First-principles data

In₄CuO₇ in No. 12
functional: LDA+U
density of states within about 0.4 eV of the Fermi energy: 0.081 states/eV per atom

Sn₂CdO₃ in No. 11, in the Sn₂ZnO₃ lattice
functional: rev-vdW-DF2
density of states within about 0.4 eV of the Fermi energy: 0.123 states/eV per atom

MgLaIrGe₂ in No. 5
functional: r²SCAN+SOC
density of states within about 0.4 eV of the Fermi energy: 0.410 states/eV per atom

CaCdCu₄O₆ in No. 25, (001) plane strained biaxially by -0.5%
functional: vdW-DF3-opt1
density of states within about 0.4 eV of the Fermi energy: 0.286 states/eV per atom

TiMoIrO9 in P4mm
functional: optB88-vdW+U
density of states within about 0.4 eV of the Fermi energy: 0.476 states/eV per atom
spin polarisation in the vicinity of the Fermi level: 9.43 %
max. atomic spin moment ms: 0.386 Bohr magnetons

Mn2AlB2 MAB phase in Cmmm, spins parallel
functional: DFT-LDA
density of states within about 0.4 eV of the Fermi energy: 0.617 states/eV per atom
max. atomic spin moment ms: 0.000 Bohr magnetons
spin polarisation in the vicinity of the Fermi level: 5.77 %
experiment: Mn2AlB2 (Cmmm): ordered moment = 0.71 μB (for Mn, 1.6 K, neutron powder diffraction)

La₄AgO₇ in No. 12
functional: r²SCAN
density of states within about 0.4 eV of the Fermi energy: 0.057 states/eV per atom

HfNb₃In₂ in No. 1
functional: optB88-vdW
density of states within about 0.4 eV of the Fermi energy: 0.794 states/eV per atom

Pb5Se5O in C2/m
functional: vdW-DF-cx
density of states within about 0.4 eV of the Fermi energy: 0.477 states/eV per atom

HfZrSnSe₆ in No. 148, ordered R3̄ structure with 0% unlike-atom pairs
functional: rev-vdW-DF2
density of states within about 0.4 eV of the Fermi energy: 0.211 states/eV per atom
E − E(R3 ordering): -16.07 meV/atom

V₂MoSe₈ in No. 35
functional: GGA-PBEsol
density of states within about 0.4 eV of the Fermi energy: 0.433 states/eV per atom

Hf₂RuAl₃ in No. 194, uniaxially strained by +2.4% along [112̄0]
functional: rMS-RPBEl
density of states within about 0.4 eV of the Fermi energy: 0.742 states/eV per atom

AgAuCu4 in C2/m, -1.5% uniaxial strain along [010]
functional: DFT-LDA
density of states within about 0.4 eV of the Fermi energy: 0.273 states/eV per atom

Lu₆Zn₄CdSi in No. 65, in the Sc₆Zn₄CdSi lattice
functional: vdW-DF-cx
density of states within about 0.4 eV of the Fermi energy: 0.645 states/eV per atom

W3TaS6Te2 in Imm2
functional: rVV10
density of states within about 0.4 eV of the Fermi energy: 0.337 states/eV per atom

Nb₃TiSi₂Sn₂ in No. 187
functional: GGA-PBEsol
density of states within about 0.4 eV of the Fermi energy: 0.520 states/eV per atom